DFT-LDA run on CoPd [R-3m] (remark: not the ground state) finished: magnetization M = 0.00 Bohr magnetons per atom [lab value: CoPd (phase not stated): saturation moment per atom = 1.16 μB]
DFT (PBE) run on LiInC12 [P6/mmm] (remark: doubtful: it relaxed to a cell whose proportions differ from the given one's by over 8%) finished: DOS within ~0.4 eV of EF = 0.238 states/eV per atom
DFT (PBE) run on Pb₂GeSn [P3m1] finished: volume per atom = 36.0 A^3/atom
SevenNet-0 (machine-learned potential) run on SnNbSr₂O₆ [P4/mmm] finished: volume per atom = 14.0 A^3/atom
HSE06@PBE run on Mg₄GeSnO₈ [P3m1] finished: calculated direct band gap = 4.395 eV
r2SCAN meta-GGA run on pilsenite (Bi₄Te₃) (remark: doubtful: it includes the strain energy of another functional's geometry) finished: E_f = -0.19 eV atom⁻¹
r2SCAN meta-GGA run on PbZrO3 [P4mm], +3.6% biaxial strain in the (100) plane finished: calculated bandgap energy = 2.56 eV
PET-OMat-S (machine-learned potential) run on Sn₂Si₄CGe₅ [P3m1] finished: lowest zone-centre optic mode frequency (negative when imaginary) = 34.82 1/cm
r2SCAN meta-GGA run on La2AlTaO7 [Cmmm] finished: volume per atom = 14.3 A^3/atom
DFT (PBEsol) run on HfNb2N3 [I4/mmm] finished: volume per atom = 10.8 A^3/atom
r2SCAN meta-GGA run on V₂O [C222] finished: DOS within ~0.2 eV of EF = 0.792 states/eV per atom, mean Fermi speed = 1.968 10⁵ m/s
MACE-MPA-0 (machine-learned potential) run on NbWO4 [P21/c], at 6 GPa finished: volume per atom = 11.1 A^3/atom
DFT (PBEsol) run on Ba2TiVS6 [P-3m1], +0.75% biaxial strain in the (0001) plane finished: volume per atom = 21.7 A^3/atom
r2SCAN meta-GGA run on Zn₃SeTe₂ [C2/m] finished: ρ = 6.638 g/cm3, average nearest-neighbor distance = 2.671 Å, cell length a = 20.54 Å, length of lattice vector b = 3.911 Å, unit-cell edge length c = 6.971 Å, angle between the a and c axes of the conventional cell = 108.6 °
DFT-LDA run on InGaAlP3 [P3m1] finished: lowest zone-centre optic mode frequency (negative when imaginary) = 59.97 1/cm
DFT (PBEsol) run on TiNbCN [P4/mmm] (remark: without LO-TO splitting) finished: highest Γ-point phonon frequency = 608 1/cm
PBE+D3(BJ) run on trigonal Se [P3₂21], uniaxial [11-20] strain of -2.25% finished: average electron effective mass = 0.09 mₑ
DFT (PBEsol) run on Mn₃Mg₂LiO₈ [R3m], under 10 GPa pressure finished: volume per atom = 9.3 A^3/atom
DFT (PBE) run on SnPbCs₂I₆ [P4/mmm] finished: average electron effective mass = 0.15 mₑ
SevenNet-0 (machine-learned potential) run on Pb₂Fe₂La [I4/mmm] finished: volume per atom = 21.7 A^3/atom
PBE+U run on BiSbNi2O6 [R3] finished: cell length a = 5.394 Å, unit-cell edge length c = 14.63 Å
DFT (PBEsol) run on Fe3Ni4 [C2/m], -3% biaxial strain in the (100) plane finished: magnetization M = 1.46 Bohr magnetons per atom
GFN1-xTB (tight binding) run on PbSi₅C₆ [P3m1], (10-10) in-plane biaxial strain of +0.8% finished: strain-induced change in total energy = 1.935 meV atom⁻¹, average in-plane stress (tensile positive) = 3.163 GPa
DFT (PBEsol) run on Ir3Co [Cmmm], +1.5% biaxial strain in the (001) plane finished: volume per atom = 13.6 A^3/atom
PET-OMat-S (machine-learned potential) run on AlGa₆P₃As₄ [R3m], uniaxial [11-20] strain of +3% finished: volume per atom = 22.8 A^3/atom
DFT (PBE) run on Hf₂NTe [Pmm2] finished: DOS within ~0.2 eV of EF = 0.481 states/eV per atom, mean Fermi speed = 3.661 10⁵ m/s
DFT (PBEsol) run on FeLa₂P₂Se [P-6m2] finished: magnetization M = 0.67 Bohr magnetons per atom
DFT (PBE) run on antifluorite Ag₂Te finished: volume per atom = 25.5 A^3/atom [lab value: Ag2Te (P21/c): volume = 22.58 Å³/atom (295 K, diffraction)]
DFT (PBE) run on TaSiC₂ [P6₃mc], ordered P3m1 structure with 50% unlike-atom pairs finished: volume per atom = 12.4 A^3/atom
DFT (PBE) run on ZnCd₆STe₆ [Cm] finished: calculated direct band gap = 0.677 eV
MACE-MPA-0 (machine-learned potential) run on RuIr [P4/mmm], +1.5% biaxial strain in the (001) plane finished: strain-induced change in total energy = 13.11 meV atom⁻¹, average in-plane stress (tensile positive) = 9.527 GPa
DFT (PBEsol) run on TiGeSi₂O₈ [Imm2], lattice fixed to that of SnGeSi₂O₈ finished: harmonic average of the effective mass of holes over crystal directions = 1.493 mₑ